Within DFT (r2SCAN), Ti_V (site 2 of 2) in YInV2O8 in I-4m2, tetragonal (1 out of 8) is found to have a substitutional energy of 1.43 eV.

TiSn2TaSe5S3 in Pm, monoclinic was studied in r²SCAN+D3(BJ), where its formation enthalpy equals -0.81 eV per atom.

Within PET-MAD-S 1.6 (machine-learned potential), Nb_Ta in TaFeRhZn in F-43m, cubic (1 out of 8) is found to have a substitutional energy of 0.23 eV.

Within DFT (r2SCAN), Ga2Al6N4SbAs3 in Cm, monoclinic is found to have a DOS near E_F (about ±0.4 eV) of 0.201 states/eV per atom.

SrBiO3 in R3 was studied in hybrid DFT (HSE06), where its computed largest energy gap near the Fermi level equals 2.869 eV and its computed occupied-unoccupied gap equals 2.869 eV.

Within GAM, Zn substituting for Mg in MgSc2Ni in P4/mmm (1 in 8) is found to have a DOS near E_F (about ±0.4 eV) of 0.872 states/eV per atom.

The (110) surface of CdSiSb2 in I-42d (6.7 Å film) was studied in DFT-PBEsol, where its specific surface energy equals 0.52 J m⁻².

Hg substituting for Al in ZrAuAl2 in P4/mmm (1 in 16) was studied in vdW-DF2, where its DOS near E_F (about ±0.4 eV) equals 0.464 states/eV per atom.

A (001)-oriented surface of ordered Zr0.8Ti0.2C in I4/mmm, tetragonal (11.5 Å thick film) was studied in PBEsol+DMFT, where its maximum long-time d-shell magnetic moment in the paramagnetic phase equals 0.000 μ_B, its largest equal-time local magnetic moment of any d shell equals 1.481 μ_B and its quasiparticle mass renormalization equals 1.013.

Cd_Mg (site 3 of 3) in Mg2Pt3Al in Cmmm, orthorhombic (1 out of 12) was studied in DFT-PBEsol, where its substitutional energy equals 0.83 eV.

Neutral He_i in ordered IrGa0.75Al0.25 in P4/mmm, tetragonal (32-site supercell) was studied in DFT-PBEsol (remark: doubtful), where its DOS near E_F (about ±0.4 eV) equals 0.274 states/eV per atom.

Within vdW-DF2, LiMnPO4 in Cmcm, orthorhombic (remark: not the ground state) is found to have a maximum local spin moment of 4.530 μ_B. Experimentally, LiMnPO4 (Pnma) has an ordered moment of 4.29 μB (for Mn).